DFT results

hexagonal La2O2S by AM05 -> cell volume per atom 19.3 Å^3/atom; vs measured: volume 19.70 Å³/atom (diffraction)